DFT results

We ran DFT (r2SCAN) on Sr2ZnO2I2 (space group C2/m) and found that its mean lattice thermal conductivity at 300 K is 1.760 W/(m K) and its mean lattice thermal conductivity at 300 K with a single isotope of each element is 1.766 W/(m K).
When MgZnO2 (space group R3m) is calculated with DFT (r2SCAN), the mean lattice thermal conductivity at 300 K is 42.82 W/(m K), the lattice thermal conductivity across the c axis at 300 K is 48.19 W/(m K), the lattice thermal conductivity along the c axis at 300 K is 32.08 W/(m K) and the mean lattice thermal conductivity at 300 K with a single isotope of each element is 46.74 W/(m K).
We ran PET-MAD-S 1.6+D3(BJ) (machine-learned potential) on WSTe (space group R3m) (at 1 GPa) and found that its mean lattice thermal conductivity at 300 K is 21.80 W/(m K), its lattice thermal conductivity across the c axis at 300 K is 31.42 W/(m K), its lattice thermal conductivity along the c axis at 300 K is 2.567 W/(m K) and its mean lattice thermal conductivity at 300 K with a single isotope of each element is 22.93 W/(m K).
When hexagonal zinc telluride (space group P6_3mc) (+1.5% [11-20] uniaxial strain) is calculated with DFT (r2SCAN) (remark: doubtful: the differences between the cells may be largely numerical noise or rounding), the mean lattice thermal conductivity at 300 K is 14.77 W/(m K), the lattice thermal conductivity across the c axis at 300 K is 14.76 W/(m K), the lattice thermal conductivity along the c axis at 300 K is 14.78 W/(m K) and the mean lattice thermal conductivity at 300 K with a single isotope of each element is 15.32 W/(m K). Experimentally, unstrained ZnTe (F-43m) has a thermal conductivity of 0.18 W/(cm K) (300 K, lattice part). Experimentally, unstrained ZnTe (cubic, F-43m) has a thermal conductivity of 0.18 W/(cm K) (300 K).
We ran DFT (r2SCAN) on In3P2N (space group I-4m2) and found that its mean lattice thermal conductivity at 300 K is 28.16 W/(m K), its lattice thermal conductivity across the c axis at 300 K is 30.43 W/(m K) and its mean lattice thermal conductivity at 300 K with a single isotope of each element is 28.25 W/(m K).
When hawleyite (cadmium sulfide) is calculated with PET-OMat-S (machine-learned potential), the mean lattice thermal conductivity at 300 K is 18.45 W/(m K) and the mean lattice thermal conductivity at 300 K with a single isotope of each element is 19.43 W/(m K). In the lab, CdS (P63mc) shows a thermal conductivity of 15.91 W/(m K) (298 K).
When wurtzite beryllium oxide is calculated with DFT (r2SCAN) (remark: doubtful), the mean lattice thermal conductivity at 300 K is 375.0 W/(m K), the lattice thermal conductivity along the c axis at 300 K is 371.2 W/(m K) and the mean lattice thermal conductivity at 300 K with a single isotope of each element is 383.9 W/(m K). As measured, BeO (P63mc) has a thermal conductivity of 250 W/(m K) (substrate) and a thermal conductivity of 2.1 W/(cm K) (density 2.8 g/cm3).
When MgAgAs-type LuNiSb is calculated with PET-OMAD-S (machine-learned potential), the mean lattice thermal conductivity at 300 K is 8.393 W/(m K) and the mean lattice thermal conductivity at 300 K with a single isotope of each element is 8.451 W/(m K). In the lab, it shows a thermal conductivity of 5.9 W/(m K) (polycrystal, 300 K, less the electrons' part, laser flash).
We ran PET-MAD-S 1.6 (machine-learned potential) on BaMg2P2 (space group I4/mmm) and found that its mean lattice thermal conductivity at 300 K is 3.857 W/(m K), its lattice thermal conductivity across the c axis at 300 K is 5.009 W/(m K), its lattice thermal conductivity along the c axis at 300 K is 1.551 W/(m K) and its mean lattice thermal conductivity at 300 K with a single isotope of each element is 3.979 W/(m K).
When Hf2TiSiO8 (space group I-4m2) is calculated with DFT (r2SCAN), the mean lattice thermal conductivity at 300 K is 5.173 W/(m K), the lattice thermal conductivity across the c axis at 300 K is 5.111 W/(m K), the lattice thermal conductivity along the c axis at 300 K is 5.297 W/(m K) and the mean lattice thermal conductivity at 300 K with a single isotope of each element is 5.186 W/(m K).
When AlB4N5 (space group I-4m2) (at 5 gigapascals) is calculated with PET-MAD-S 1.6 (machine-learned potential), the mean lattice thermal conductivity at 300 K is 303.7 W/(m K), the lattice thermal conductivity across the c axis at 300 K is 375.4 W/(m K) and the mean lattice thermal conductivity at 300 K with a single isotope of each element is 360.7 W/(m K).
When c-boron nitride is calculated with PET-OMAD-S (machine-learned potential), the mean lattice thermal conductivity at 300 K is 797.0 W/(m K) and the mean lattice thermal conductivity at 300 K with a single isotope of each element is 1541 W/(m K). In experiments on BN (F-43m), the thermal conductivity is 7.4 W/(cm K) (zincblende).